DFT results

Compound, Space group, System, Functional, Computed Eg [eV], experiment
ordered Ba₀.₂₅Ca₀.₇₅O, "Cmmm, No. 65", -, TM, 2.67, -
NaAl₂S₃I, "Cm, No. 8", in the AgAl₂S₃I lattice, RS-DDH, 4.02, -
Y₂Zn₂AsSbO₂, "P4mm, No. 99", in the La₂Zn₂AsSbO₂ lattice, r²SCAN+rVV10, 0.86, -
Cu₂NiSiO₄, "P2/m, No. 10", -, DFT-HSE06, 3.00, -
ordered Cd₀.₂₅Zn₀.₇₅O, "R3̄m, No. 166", in the MgZn₃O₄ lattice, DFT-HSE06, 2.30, "Cd0.25Zn0.75O (alloy, P63mc): band gap 2.46 eV (film, near-band-edge luminescence)"
Ba₂V₃O₉, "P2₁, No. 4", "biaxial ε∥ = +1%, (001) plane", HSE12, 3.72, -
thortveitite-type Sc₂Ge₂O₇, -, -, DFT-HSE06, 6.29, -
GaAl₂BN₄, "I4̄, No. 82", "(001) biaxial strain, ε∥ = -3%, ε⊥ = 0", DD-RSH-CAM, 5.19, -